Computed values

| Formula | Space group | Case | Functional | Remark | Result | measured |
|---|---|---|---|---|---|---|
| NiPSe3 | C2/m | - | rev-vdW-DF2 | - | largest spin moment on one atom 0.883 μB | - |
| NiCO3 (nickel carbonate) | R-3c | AFM, alternating (10-10) planes | WC | - | largest spin moment on one atom 1.540 μB; energy relative to the ferromagnetic start -18.53 meV per Ni atom | NiCO3 (R-3c): ordered moment 1.9 μB (for Ni, at 4.5 K, by neutron diffraction, on a powder) |
| LiCoZr2F11 | C2/m | - | r²SCAN | - | largest spin moment on one atom 2.790 μB | - |
| NaLaRu2O6 | P4/mmm | - | r²SCAN | doubtful | largest spin moment on one atom 1.400 μB | - |
| Y2Cu9Co3As7 | P-6 | - | PBE | - | largest spin moment on one atom 0.020 μB | - |
| ScLaBiFeO6 | R3 | (0001) plane strained biaxially by +1.6% | PBEsol | - | largest spin moment on one atom 3.931 μB; energy relative to the unstrained cell 5.756 meV/atom; mean in-plane stress, positive in tension 4.654 GPa | - |
| LiCoFeF6 | P321 | - | r²SCAN | - | largest spin moment on one atom 4.280 μB | - |
| MnGe3S2Se2 | Imm2 | - | PBE | - | largest spin moment on one atom 4.215 μB | - |
| Sr2MgReO6 | Fm-3m | at 5 GPa | PBE | doubtful | largest spin moment on one atom 0.707 μB | - |
| YCrO3 | R-3c | -1% biaxial strain in the (0001) plane | r²SCAN | - | largest spin moment on one atom 2.749 μB | unstrained YCrO3 (Pnma): ordered moment 2.96 μB (for Cr, 4.2 K) |
| CoAg2Al | P3m1 | - | r²SCAN | doubtful | largest spin moment on one atom 1.546 μB | - |
| KCr3O8 | C2/m | uniaxial [001] strain of -2% | PBE | - | largest spin moment on one atom 2.656 μB | - |
| Sc2FeAlO6 | C2/m | - | HSE06 | doubtful | largest spin moment on one atom 1.857 μB | - |
| BaCaMn2O6 | P-6m2 | in the unit cell of BaSrMn2O6 | PBE | - | largest spin moment on one atom 2.728 μB | - |
| NiCrO4 | Cmcm | - | PBEsol | - | largest spin moment on one atom 1.388 μB | - |
| VCd7Ge | Cmmm | - | PBE | - | largest spin moment on one atom 2.400 μB | - |
| EuZnAlP2 | P2_1/m | - | PBE | - | largest spin moment on one atom 6.549 μB | - |
| MgCoO2 | Pmn2_1 | (010) plane strained biaxially by +2% | PBE+U | - | largest spin moment on one atom 2.666 μB | - |
| CaMnCO5 | Cm | - | PBE+U | - | largest spin moment on one atom 3.600 μB | - |
| 2H-barium manganite | P6_3/mmc | - | rev-vdW-DF2+U | not the ground state | largest spin moment on one atom 2.995 μB | ordered moment 1.31 μB (for Mn, 1.7 K, neutron powder diffraction) |
| CsRb3MnO4 | P-1 | - | r²SCAN | - | largest spin moment on one atom 2.710 μB | - |
| MoOS | F-43m | sheared by +3.6% between the [001] and [110] axes | SCAN | - | largest spin moment on one atom 1.775 μB | - |
| MnSe (manganese selenide) | P6_3/mmc | - | PBEsol | - | largest spin moment on one atom 3.731 μB | - |
| CsVO2F2 | Pnma | - | r²SCAN | - | largest spin moment on one atom 0.000 μB | - |
| Li3Mn4CoO8 | C2/m | - | PBE+U | - | largest spin moment on one atom 4.410 μB | - |
| Sr3CrO5 | I4/mcm | - | r²SCAN | - | largest spin moment on one atom 1.800 μB | - |
| calcite-type VBO3 | R-3c | - | revTPSS | - | largest spin moment on one atom 1.877 μB | - |
| post-perovskite NaCoF3 | - | - | PBE+U | - | largest spin moment on one atom 2.708 μB | NaCoF3 (Pnma): ordered moment 3.4 μB (for Co, 4.2 K) |
| Cu3Co | Fm-3m | - | PBE | not the ground state | largest spin moment on one atom 1.461 μB; Drude plasma energy (mean over directions) 5.903 eV; resistivity times mean free path, ρλ (mean over directions) 7.048 10⁻¹⁶ Ω m² | - |
| TlMnF3 (thallium manganese fluoride) | Pm-3m | - | PBEsol | - | largest spin moment on one atom 4.477 μB | ordered moment 4.9 μB (for Mn, neutron powder diffraction) |
| Na5NiF8 | C2/m | - | r²SCAN | - | largest spin moment on one atom 2.160 μB | - |
| CuFeC2O6 | R-3 | in the unit cell of MnFeC2O6 | AM05+U | - | largest spin moment on one atom 4.198 μB | - |